Simulation summary

We ran r²SCAN on BaCaTiO4 in P21/c, #14 and found that its incompressibility is 60 GPa. We ran r²SCAN on TlInSe2 in Fd-3m, #227 and found that its mean atomic volume is 26.9 Å^3/atom. In the lab, TlInSe2 (I4/mcm) shows a volume of 27.77 Å³/atom (diffraction). When MnRuSn in Cmcm, #63 is calculated with r²SCAN, the formation energy is -0.10 eV atom⁻¹. When the (112) surface of Sc3Pd2Au4 in I4/mmm is calculated with r²SCAN, the surface formation energy is 1.29 J/m².